Computed values

| formula | space group | case | method | remark | result | experiment |
|---|---|---|---|---|---|---|
| Ga2 La1 Pd1 Zn1 | I-4m2, tetragonal | - | PET-OMat-S (machine-learned potential) | - | volume 20 Å³ per atom | - |
| Cs1 Pb1 Se3 | P-1, triclinic | - | DFT-r2SCAN | - | calculated smallest direct gap 0.923 eV | - |
| PdNiGe | P4/nmm | +0.5% uniaxial strain along [110] | DFT (LDA) | - | calculated band gap 0.0 eV | - |
| CaCd2ZnTe4 | R3m | - | PBE0 | - | calculated band gap 2.4 eV | - |
| Pb2TeCl2 | P-3m1 | - | TASK | - | hole mass (harmonic mean over directions) 0.743 m_e | - |
| As3 Ba2 Bi1 Fe2 Rh2 | C2, monoclinic | - | MACE-MPA-0 (machine-learned potential) | doubtful: it relaxed to a cell whose proportions differ from the given one's by over 8% | volume 23 Å³ per atom | - |
| Al4 As3 Ga2 N3 | Cm, monoclinic | +1.6% strain applied along the [100] axis | DFT (LDA) | - | density of states within about 0.4 eV of the Fermi level 0.104 states/eV per atom; energy relative to the unstrained cell 1.330 meV/atom; uniaxial stress, positive in tension 1.512 GPa | - |
| Ge3 S2 Se2 Sn3 Te2 | Cm, monoclinic | - | SG4 | - | volume 24 Å³ per atom | - |
| Al3 Hf2 Rh1 | R-3m, rhombohedral | - | MACE-MPA-0 (machine-learned potential) | - | volume 17 Å³ per atom | - |
| Ca2SnF8 | C2/m | - | SCAN+rVV10 | - | calculated smallest direct gap 5.509 eV | - |
| Ba1 In3 Ru1 | Pm-3m, cubic | - | SOGGA | - | bulk modulus 71 GPa | - |
| As2 Ge1 K2 | Ibam, orthorhombic | - | MACE-MPA-0+D3(BJ) (machine-learned potential) | - | volume 30 Å³ per atom | volume 30.58 Å³/atom (diffraction) |
| Sr2CaIn3Bi6 | C2/m | - | PET-OMat-S (machine-learned potential) | without LO-TO splitting | top optical phonon 148 cm⁻¹ | - |
| Ge2 Pb1 Se1 Te2 | P3m1, trigonal | - | rVV10 | - | calculated smallest direct gap 0.799 eV | - |
| Hf1 Sn1 Zr1 | P4/nmm, tetragonal | - | PET-MAD-S 1.6 (machine-learned potential) | - | volume 23 Å³ per atom | - |
| HgSiSbH | P3m1 | - | MN15-L | - | calculated smallest direct gap 2.065 eV | - |
| Ge2 Sb1 Sc1 Se5 | Cm, monoclinic | - | WC | doubtful: it includes the strain energy of another functional's geometry | energy of formation -0.6 eV per atom | - |
| RbKTl2Br4 | P2/m | - | r2SCAN0 | - | volume 38 Å³ per atom | - |
| Bi1 K2 Na1 | P63/mmc, hexagonal | - | r2SCANh | - | calculated band gap 0.7 eV | - |
| Al1 In2 N3 | P-3m1, trigonal | at 3 GPa | DFT-r2SCAN | without LO-TO splitting | top optical phonon 643 cm⁻¹ | - |
| MgRh2PdB | P4/mmm | - | DFT-HSE06 | - | density of states within about 0.2 eV of the Fermi level 0.719 states/eV per atom | - |
| Al1 Ga1 In2 P4 | Cm, monoclinic | -1.2% equibiaxial strain in (100) | DFT-r2SCAN | - | energy relative to the unstrained cell 3.490 meV/atom; mean in-plane stress, positive in tension -2.060 GPa | - |
| Ba2 Si1 Zn3 | P-6m2, hexagonal | - | DFT-r2SCAN | doubtful | resistivity times mean free path, ρλ (along c) 59.40 10⁻¹⁶ Ω m² | - |
| Al1 B4 N3 P2 | Imm2, orthorhombic | - | PET-MAD-S 1.6 (machine-learned potential) | - | energy of formation -0.3 eV per atom | - |